{"formula": "ordered Cd₀.₅Mg₀.₅S₀.₅Se₀.₅", "sg": "P4̄m2", "xc": "DFT (PBEsol)", "softest optical mode frequency at q = 0 (negative if unstable) [cm-1]": 42.93, "ε∞ (isotropic average)": 5.532, "zero-frequency electronic refractive index (directional average)": 2.352, "birefringence (ne − no)": -0.024}
{"formula": "ordered Zn₀.₅Cd₀.₅Se", "sg": "P3m1", "case": "superlattice with 4/4 periodicity", "xc": "r²SCAN+D4", "calculated band-gap energy [eV]": 1.2, "experiment": "Zn0.5Cd0.5Se (alloy, F-43m): band gap 2.1 eV (experimental value quoted from Adachi's 2009 compilation)"}
{"formula": "Pt2 Ru1", "sg": "I4/mmm", "xc": "DFT-LDA", "DOS near EF (about ±0.2 eV) [states/eV per atom]": 1.378, "average band velocity magnitude at EF [10⁵ m/s]": 4.046}
{"formula": "Cd1 S1 Se5 Zn5", "sg": "Cm", "xc": "PET-OMAD-S (machine-learned potential)", "softest optical mode frequency at q = 0 (negative if unstable) [cm-1]": 38.36}
{"formula": "C3 Si2 Ti1", "sg": "Pmm2", "xc": "LAK", "electron effective mass [mₑ]": 0.56}
{"formula": "B1 Co1", "sg": "Pnma", "xc": "r2SCAN meta-GGA", "E_form [eV per atom]": -0.3}
{"formula": "Ca1 Pb1 Rh2 Tl1", "sg": "I4mm", "case": "5 GPa", "xc": "r²SCAN+rVV10+SOC", "DOS near EF (about ±0.2 eV) [states/eV per atom]": 0.414}
{"formula": "Ca2 Cd1 I6", "sg": "P3̄1m", "xc": "r²SCAN+D4", "hole eff. mass (directional harmonic avg.) [mₑ]": 0.782}
{"formula": "ordered Mg₀.₇₅Zn₀.₂₅O", "sg": "Pmm2", "case": "16 GPa", "xc": "PET-OMat-S (machine-learned potential)", "average lattice thermal conductivity at 300 K [W m-1 K-1]": 38.33, "mean κ_lat of the monoisotopic crystal at T = 300 K [W m-1 K-1]": 40.32}
{"formula": "B6 Nb2 Sc1", "sg": "P6/mmm", "xc": "DFT (PBEsol)", "remark": "without LO-TO splitting", "highest Γ-point phonon frequency [cm-1]": 835}
{"formula": "Cu1 In3 Ir1 Ti3", "sg": "P6̄", "xc": "PET-MAD-S 1.6 (machine-learned potential)", "volume per atom [A^3/atom]": 17}
{"formula": "Ge1 Mg2 P4 Pb1", "sg": "I4̄", "xc": "MACE-MPA-0 (machine-learned potential)", "softest optical mode frequency at q = 0 (negative if unstable) [cm-1]": 75.26}
{"formula": "ordered In₀.₅Al₀.₅Sb₀.₂₅As₀.₇₅", "sg": "P4̄m2", "xc": "PET-OMat-S (machine-learned potential)", "Voigt–Reuss–Hill shear modulus [GPa]": 26.32, "Young's modulus (Voigt–Reuss–Hill average) [GPa]": 67.70, "elastic constant C11 [GPa]": 92.32, "elastic constant C12 [GPa]": 24.91, "elastic constant C13 [GPa]": 41.39, "elastic constant C33 [GPa]": 75.18}
{"formula": "TiAuZnAl", "sg": "F-43m", "xc": "r²SCAN+SOC", "DOS near EF (about ±0.2 eV) [states/eV per atom]": 0.719, "average band velocity magnitude at EF [10⁵ m/s]": 2.798}
{"formula": "Ag1 Ga1 O8 Se2", "sg": "C2/m", "case": "under biaxial strain of -2% in the (001) plane", "xc": "r2SCAN meta-GGA", "strain energy Es [meV atom⁻¹]": 4.919, "avg. in-plane stress (+ = tension) [GPa]": -3.024}
{"formula": "Cd1 Ga1 In1 Se2 Te2", "sg": "C2", "xc": "TASK", "calculated direct band gap [eV]": 2.072}